optB88-vdW run on LaAu₂Ge₂ in I4/mmm, no. 139 finished: unit cell dimension a = 4.514 Å, lattice parameter c = 10.521 Å [lab value: a = 4.422, c = 10.45 Å (ThCr2Si2-type tetragonal, 300 K, powder XRD)]
vdW-DF3-opt2 run on LiBO₂ in P2₁/c, no. 14 finished: unit cell dimension a = 5.863 Å, b-axis length = 4.375 Å, lattice parameter c = 6.348 Å, interaxial angle β = 115.90 deg [lab value: a = 5.853, b = 4.346 Å (monoclinic, infinite BO2 chains, single crystal, P2_1/c setting, single-crystal XRD, on the paper's own axes)]